First-principles data

1. ScMnSi(100) surface (P4/nmm, #129), d_slab = 9.4 Å: TM work function 4.02 eV
2. ScSbSe₂Te, Te(Sb) (q = 0) (site 3 of 3) in a sheet, 30-atom supercell, elemental reference states: r²SCAN+rVV10 (remark: doubtful: it includes the strain energy of another functional's geometry) formation energy 1.34 eV
3. Ti₄Mo₂Si₅ (C2/c, #15), As(Si) (next to 4 Mo, 2 Si and 4 Ti), site fraction 1/20: SOGGA11 (remark: doubtful: it includes the strain energy of another functional's geometry) energy of substitution 0.13 eV
4. Ta₄Ru (I4/m, #87): GGA-PBEsol electronic DOS in a window of about ±0.2 eV centered on the Fermi energy 0.629 states/eV per atom, G_Hill 83.19 GPa, modulus of elasticity (Hill average) 223.3 GPa, stiffness matrix element C11 331.9 GPa, stiffness matrix element C12 171.5 GPa, stiffness matrix element C13 192.9 GPa
5. InTe (C2/m, #12): sX-LDA calculated band gap E_g 0.56 eV; vs experiment: InTe (I4/mcm): band gap = 0.22 eV (polycrystal, optical absorption)
6. Ti2MoAl (P4/mmm), (110) surface, 9.1 Å film: HSE calculated band gap E_g 0.00 eV
7. BaMn₂Bi₂ (I4/mmm, #139), Sb(Bi), site fraction 1/10: LDA (remark: not the ground state) electronic DOS in a window of about ±0.4 eV centered on the Fermi energy 0.871 states/eV per atom, spin polarization near E_F -44.79 %, total spin magnetic moment of the cell 41.75 μ_B, maximum spin magnetic moment on a single atom 4.019 μ_B
8. laitakarite (Bi₄Se₃), Lu(Bi) (3-fold site), site fraction 1/16: optB88-vdW calculated HOMO-LUMO gap 0.000 eV
9. La₂RuAlO₆(112̄0) surface (R3̄, #148), d_slab = 5.5 Å: HSE maximum spin magnetic moment on a single atom 1.869 μ_B
10. La5Pd2Au (I4/mcm), neutral Au vacancy, 32-atom cell: r²SCAN mean outward displacement of first-shell atoms from the defect site -0.100 Å, largest displacement magnitude among host-lattice atoms 1.113 Å
11. KIO₂F₂ (Pca2₁, #29), Ge(I), site fraction 1/4: r²SCAN cell parameter a 8.612 Å, unit-cell parameter b 5.676 Å, lattice parameter c 8.406 Å, average distance from the dopant site to its 4 nearest neighbors 1.738 Å, per-atom volume change ΔV/V_0 -2.211 %
12. Si2Te3, neutral Si-on-Te antisite in a sheet, 30-atom cell: LDA work function 4.78 eV
13. κ-Co3AlC (Pm-3m), neutral Co-on-Al antisite, 35-atom cell: PBEsol+DMFT largest persistent d-electron local moment in the paramagnet 1.821 μ_B, largest instantaneous d-electron local moment 1.945 μ_B
14. Cu₂ZnI₄ (P4̄2m, #111), Cd(Zn), site fraction 1/4: HSE cell parameter a 6.155 Å, lattice parameter c 6.039 Å, average distance from the dopant site to its 4 nearest neighbors 2.812 Å, per-atom volume change ΔV/V_0 1.600 %
15. Cu₆InO₈ (Fm3̄m, #225): rMS-RPBEl (remark: doubtful: it includes the strain energy of another functional's geometry) enthalpy of formation -0.58 eV atom⁻¹
16. Ti3Pt2PdZnIn2 (Amm2), neutral Pt vacancy, 27-atom cell: r²SCAN mean outward displacement of first-shell atoms from the defect site -0.049 Å, largest displacement magnitude among host-lattice atoms 0.168 Å